compound  space group  case  functional  remark  atomic volume [Å³/atom]  lab value
rhombohedral Al5P2AsSb2  R3m  -  r2SCAN  -  24.4  -
tetragonal Sc6OsRu3Au2  I4mm  -  r2SCAN+SOC  -  17.2  -
tetragonal PdNi8  I4/mmm  -  PBEsol  -  10.9  -
epsilon-Ti2N  -  +0.75% uniaxial strain parallel to [110]  GFN1-xTB (tight binding)  -  12.3  unstrained Ti2N (P42/mnm): volume 12.37 Å³/atom (diffraction)
tetragonal CaPdRhP2  I-4m2  -  LDA  -  15.4  -
triclinic Na2AlGaS3Te  P1  -  PBEsol  -  24.7  -
trigonal InPbS3  P-31m  -  r2SCAN+rVV10  -  27.7  -
Ba2SrSnO  P4/mmm  -  LAK  -  32.2  -
monoclinic CdGa2Se2Te2  C2  -  PET-OMAD-S (machine-learned potential)  -  28.3  -
tetragonal Mg2ScSn  P4/mmm  -  vdW-DF-cx  -  21.4  -
orthorhombic PbSiO4  Cmmm  -  r2SCAN  -  10.7  -
rhombohedral In3AlSe6  R3  -  r2SCAN  -  24.4  -
tetragonal YAu2Ge2  I4/mmm  at 9 GPa  r2SCAN+SOC  -  18.3  -
C15 NdIr2  -  -  r2SCAN  -  18.4  volume 18.33 Å³/atom (diffraction)
monoclinic InAu2Sb  Pm  +1.5% uniaxial strain parallel to [010]  PBEsol  -  21.4  -
YAu2Al2  I4/mmm  -  optB88-vdW  -  20.2  -
tetragonal Mg4Mn4Si3Ge  I4mm  +0.5% uniaxial strain parallel to [110]  HSE06  not the ground state; doubtful  18.2  -
trigonal K2Ta2SeS3  P3m1  -  WC  -  20.1  -
tetragonal GeSi2  I4_1/amd  at 0.5 GPa  PBEsol  -  20.7  -
orthorhombic MgNiO2  Pmmm  -4.5% uniaxial strain parallel to [001]  PET-OMat-S (machine-learned potential)  -  9.3  -
monoclinic Mg2AgZnHg2  C2/m  -  PBEsol  -  19.5  -
AuIn3P2Te2  P-4m2  -  LDA  -  28.2  -
MgAl2O4 spinel  -  -1% uniaxial strain parallel to [110]  r2SCAN  -  9.4  unstrained MgAl2O4 (Fd-3m): volume 9.87 Å³/atom (diffraction)
Heusler MnRu2Sb  -  -  HISS  -  14.8  -